Computed values

[HSE06+D3] RbO2 in Immm, orthorhombic: calculated band gap = 2.34 eV
[r2SCAN] TiVH3 in R3m: calculated band gap = 0.00 eV
[HSE06] Ga2MgSiAs4 in I-42m, tetragonal: calculated band gap = 1.53 eV
[HSE06] BiAgBa2 in Cmcm, orthorhombic: calculated band gap = 0.00 eV
[HSE06] Zn4BiSb7O16 in P1, triclinic: calculated band gap = 3.35 eV
[HSE06+D3] ZnGa2GeAs4 in I-42m: calculated band gap = 1.43 eV
[HSE06] MoCsF4 in P2_1/c, monoclinic: calculated band gap = 4.04 eV
[r2SCAN+rVV10] MgAl3(NO2)F12 in R-3m: calculated band gap = 3.78 eV
[HSE06] CS2 in Cmce, orthorhombic: calculated band gap = 3.80 eV
[evGW0] Sn2Rb2O3 in I2_13, cubic: calculated band gap = 3.04 eV
[r2SCAN+rVV10] GeSi5 in Pmma: calculated band gap = 0.63 eV
[HSE06+D3] ordered W0.5Mo0.5Se2 in P-6m2, hexagonal: calculated band gap = 1.15 eV; vs experiment: W0.5Mo0.5Se2 (monolayer, P63/mmc): optical gap = 1.65 eV (monolayer, 12 K, photoluminescence)
[r2SCAN0] AlCsO2 in Cmce, orthorhombic: calculated band gap = 6.69 eV
[r2SCAN+U] Mn4Ba8O13 in C2, monoclinic: calculated band gap = 1.93 eV
[r2SCAN+rVV10] α-SrCN2: calculated band gap = 3.97 eV
[HSE06] Sr2SiSb4 in I-42d: calculated band gap = 0.07 eV